Q: What does HSE06 hybrid DFT give for AuGd$_{3}$O$_{6}$ (P$\bar{1}$)?
A: The calculated smallest direct gap is 3.48 eV and the calculated band gap with SOC is 3.47 eV.

Task: estimate the r²SCANh result for Ag$_{4}$Ga$_{3}$SbS$_{8}$O$_{32}$ (C2/m).
Answer: calculated E$_{g}$ 4.3 eV

Task: estimate the HSE06 hybrid DFT result for Cd$_{7}$HgCu$_{16}$Si$_{8}$S$_{32}$ (Cm).
Answer: volume per atom 20 Å3/atom

Q: What does r2SCAN meta-GGA give for W$_{2}$Y$_{2}$O$_{7}$ (R3m)?
A: The shear modulus μ is 55 GPa and the elastic modulus is 151 GPa.

Task: estimate the r2SCAN meta-GGA result for a (11$\bar{2}$0)-oriented GaCu$_{3}$Nb$_{2}$ surface (P6$_{3}$/mmc) (slab: large).
Answer: energy of fluorine adsorption with the regularized-restored SCAN (r²SCAN) functional -1.794 eV

Task: estimate the r2SCAN meta-GGA result for AlNiZr (P$\bar{6}$2m).
Answer: total magnetic moment per atom 0.0 μ_B/atom

Q: What does r2SCAN meta-GGA give for a neutral missing Ca atom (VCa) in Ag$_{3}$Ca$_{2}$ (Cmce) (under calcium-rich conditions)?
A: The E$_{form}$ is 1.7 eV.

Q: What does r²SCAN+U give for Ag2NiMnO4 (P2/c)?
A: The calculated E$_{g}$ is 0.9 eV.

Task: estimate the r²SCAN+rVV10, against HSE06's band edges result for Ni at an interstitial site ($\mathrm{Ni_{i}}$) in ZnCu$_{2}$GeTe$_{3}$S (Cm).
Answer: donor level below the CBM 0.31 eV and deepest defect energy level (above the VBM or below the CBM, whichever is closer) 0.17 eV

Task: estimate the HSE06 hybrid DFT result for Al$_{7}$ScAg$_{16}$B$_{8}$O$_{32}$ (I$\bar{4}$).
Answer: total magnetic moment per atom 0.0 μ_B/atom

Q: What does r2SCAN meta-GGA give for Ga$_{2}$Cu$_{2}$Ba (I4/mmm)?
A: The ρ$_{calc}$ is 6.21 g/cc, the energy above the convex hull of competing phases is 76 meV atom⁻¹, the atomization energy per atom is 3.37 eV per atom and the DOS(E$_{F}$) is 0.41 per eV per atom.

Experiment gives BaSiN2 (Cmce) a band gap of 4.1 eV (powder, diffuse reflectance).
Q: What does HSE06 hybrid DFT give for BaSiN$_{2}$ (Cmce)?
A: The calculated E$_{g}$ is 4.1 eV.

Q: What does r2SCAN meta-GGA give for Zn$_{3}$HgTe$_{4}$ (Pmn2$_{1}$)?
A: The ion-clamped dielectric constant (r²SCAN) is 8.55.

Measurements on MgS (Fm-3m) find a bulk modulus of 78.9 GPa.
Q: What does DFT (PBEsol) give for niningerite (MgS)?
A: The incompressibility is 78 GPa.

Task: estimate the HSE06 hybrid DFT result for Zn2TeO5 (C2/c).
Answer: calculated smallest direct gap 3.36 eV, ρ$_{calc}$ 6.26 g/cc and energy above the convex hull of competing phases 22 meV atom⁻¹

Q: What does r2SCAN meta-GGA give for Cr$_{2}$FeLi$_{3}$O$_{6}$ (C2/m)?
A: The largest atom-resolved magnetic moment is 3.88 Bohr magnetons, the saturation magnetic polarisation J$_{s}$ is 0.00 T and the energy of the lowest non-ferromagnetic order relative to the ferromagnetic state is -74 meV per magnetic atom.